- trigonal Ga3PAs2 (11-20) in P3m1, 7.9 Å film: DFT-PBEsol ionization energy 5.08 eV
- TaTe4 in P4/mcc: DFT-PBEsol volume 28.5 Å³/atom; vs expt.: TaTe4 (P4cc): volume 28.89 Å³/atom (diffraction)
- cubic AlSb (110) in F-43m, 8.7 Å film: revPBE+D3 electron affinity 3.98 eV; vs expt.: electron affinity 3.65 eV (single crystal, (110) face, photoelectric threshold minus gap)
- In2AlGaP4 in Cm: PET-MAD-S 1.6 (machine-learned potential) bulk modulus 71 GPa
- BiSbSe2Te in P2/m: HSE06@PBE calculated smallest direct gap 0.696 eV; vs expt.: BiSbSe2Te (tetradymite solid solution, R-3m): band gap 0.3 eV (77 K, scanning tunneling spectroscopy)
- ZrTi2N3 in P-3m1, neutral N vacancy (next to 3 Ti and 3 Zr), 24-atom cell: DFT-PBEsol mean outward shift of the defect site's first shell of neighbours 0.051 Å, largest shift of a host atom 0.079 Å
- orthorhombic PdNiSi2 (010) in Pmc21, 11.9 Å film: DFT (r2SCAN) surface energy 1.90 J/m2
- InBP2 in P3m1: MACE-MPA-0 (machine-learned potential) bulk modulus 70 GPa
- cubic Ta2MoCo (110) in Fm-3m, 8.9 Å film: DFT (LDA) work function 4.52 eV
- CuNbO3 in C2/m: DFT-PBE lattice constant a 5.427 Å, lattice constant b 9.585 Å, lattice constant c 6.433 Å, density 4.338 g/cm³, mean distance to the nearest neighbour 1.889 Å, β of the conventional cell 110.7 °
- hexagonal FeSe in P63/mmc: DFT (LDA) density of states within about 0.2 eV of the Fermi level 1.142 states/eV per atom, mean Fermi velocity 2.759 10⁵ m/s, spin polarisation near the Fermi level -34.30 %, largest spin moment on one atom 1.635 μB
- tetragonal PbSn4Se5 (100) in I4/mmm, 8.6 Å film: DFT (LDA) ionization energy 4.86 eV
- chalcopyrite ZnSnAs2 in I-42d, S_As center, 6.25% S: DFT (LDA) calculated gap between filled and empty levels 0.000 eV
- monoclinic VSnSe4 in P2/m: PBE+D3(BJ) lattice constant a 5.707 Å, lattice constant b 3.531 Å, lattice constant c 6.668 Å
- hcp Re in P63/mmc: DFT (LDA) density of states within about 0.4 eV of the Fermi level 0.833 states/eV per atom
- MoW3S4Se4, isolated sheet: DFT-PBEsol (remark: doubtful) electron affinity 4.13 eV
- monoclinic BiSb3Se3Te3 in Pm: PBE+D3(BJ) (remark: doubtful: the gap is so narrow that the bands may be inverted) hole mass (harmonic mean over directions) 0.281 m_e
- triclinic CuC2N2S2 in P-1, isolated sheet, 2 layers: hybrid DFT (HSE06) (remark: not the ground state) largest spin moment on one atom 0.624 μB
- 1T-FeI2, isolated sheet, 1 layer: DFT (LDA) work function 5.21 eV
- orthorhombic Hf2SnSiO8 in Cmm2, V_O[0] center (site 4 of 4), 24-atom cell, from the pure elements: MACE-MPA-0 (machine-learned potential) defect formation energy 4.13 eV
- monoclinic CdCoCl4 in C2/m: rev-vdW-DF2 mean spacing of the layers 5.685 Å
- orthorhombic Cu2GeSe3 (010), 11.9 Å film: DFT (r2SCAN) (remark: doubtful: it includes the strain energy of another functional's geometry) surface energy 0.31 J/m2
- tetragonal CaZnBiF in P4/nmm, Ca_Zn[0] center, 32-atom cell, from the pure elements: DFT (r2SCAN) defect formation energy -0.83 eV
- rhombohedral ordered Hf0.5Ti0.5C (10-10) in R-3m, 5.5 Å film: DFT-PBE density of states within about 0.2 eV of the Fermi level 0.656 states/eV per atom
- tetragonal ordered Ge0.5Si0.5O2 (100) in P-421m, 6.5 Å film: DFT-PBEsol ionization energy 8.50 eV
- Ga3As2Sb in Imm2, (100) surface, 4.1 Å film: PBE0@PBE electron affinity 3.08 eV
- MgTiAgTl, (110)-oriented film, about 10 Å thick: DFT-PBE lattice constant a 4.810 Å, lattice constant b 6.803 Å, mean distance to the nearest neighbour 2.848 Å, height between the outermost atoms 8.220 Å
- paratellurite (TeO2), O_i[0] center, 24-atom cell, Te-rich: SevenNet-l3i5 (machine-learned potential) defect formation energy 2.74 eV
- cubic InN, V_In[0] center, 32-atom cell: DFT-PBEsol (remark: doubtful) largest spin moment on one atom 0.223 μB
- CdSbSe3, isolated sheet: DFT-PBE electron affinity 4.77 eV
- orthorhombic RbNaLi2O2 in Pmn21: DFT-PBEsol volume 15.7 Å³/atom
- rock-salt ScN (001) in Fm-3m, 13.4 Å film: PW91 density of states within about 0.2 eV of the Fermi level 0.016 states/eV per atom